Calculated properties

Crystal, Space group, Case, Method, Remark, Result, lab value
copper germanium selenide, Cc, "(010) face, 17.6 Å film", PBEsol, -, electron affinity (EA) 4.75 eV, -
Mg2AuCd, Fm-3m, "(110) face, 4.7 Å film", RPBE, doubtful: it includes the strain energy of another functional's geometry, surface energy per unit area 0.48 J/m², -
TlGaTeS, R3m, "2D sheet, 2 layers", PBE+D3(BJ), -, average nearest-neighbor distance ⟨d_NN⟩ 2.604 Å; thickness between the outermost atoms 13.50 Å; avg. interlayer spacing 8.229 Å, -
GST-124, R-3m, "Si_Sb defect, 1 in 8", PET-OMat-S (machine-learned potential), -, substitutional energy 0.43 eV, -
ordered SnSe0.5Te0.5, C2/m, -, PBEsol, -, ΔH_f -0.35 eV atom⁻¹, -
MgBe3O4, P3m1, -, SevenNet-l3i5 (machine-learned potential), -, shear modulus (VRH average) 71.07 GPa; Hill-averaged Young's modulus 187.2 GPa; elastic stiffness constant C11 288.5 GPa; elastic stiffness constant C12 106.7 GPa; elastic stiffness constant C13 88.76 GPa; elastic stiffness constant C33 405.1 GPa, -
Si3N4, -, "(0001) film, about 7 Å thick, with P for the outermost N", PBE, -, electron affinity (EA) 4.30 eV, -
MgAl, R-3m, "(10-10) face, 7.0 Å film", MEAM (force field), -, surface energy per unit area 0.66 J/m², -
ordered Zn0.5Hg0.5Te, P-4m2, -, PBE+D4, doubtful: the gap is so narrow that the bands may be crossed or inverted, theoretical E_gap 0.10 eV, -
magnesium aluminium hydride, -, "V_Al (q = 0) defect in a sheet, 44-atom cell, from the pure elements", r2SCAN, -, ΔE_f 6.75 eV, -
CoAu3, Pm-3m, -, PBEsol, not the ground state, net magnetization 0.47 μB per atom, -
Pt3Se2S4, -, 2D sheet, LDA, -, electron affinity (EA) 4.66 eV, -
Y3Fe2, P6_3/m, -, PBE, -, net magnetization 0.10 μB per atom, -
Co8Si2VGe, Pm, -, PET-OMat-S (machine-learned potential), -, "shear modulus (VRH average) 96.03 GPa; Hill-averaged Young's modulus 249.7 GPa; max. Γ phonon freq. (computed cell) 392.5 cm^-1; Co4SiGe–Co4SiV mixing energy (Pmc21 endmembers as reference) 0.300 meV/atom; VRH Poisson's ratio 0.300; speed of sound (longitudinal, polycrystalline) 6.406 km/s", -
graphite (carbon), P6_3/mmc, "2D sheet, 1 layer", LDA, doubtful, electron work function 4.48 eV, "C (graphene, P63/mmc): work function 4.31 eV (monolayer, film, 300 K, scanning Kelvin probe microscopy with gold-calibrated tip)"
ordered Al0.75Ga0.25P, P-43m, -, HSE06@PBE, -, theoretical largest eigenvalue gap in the neighborhood of the Fermi level 2.346 eV; theoretical E_LUMO − E_HOMO 2.346 eV, -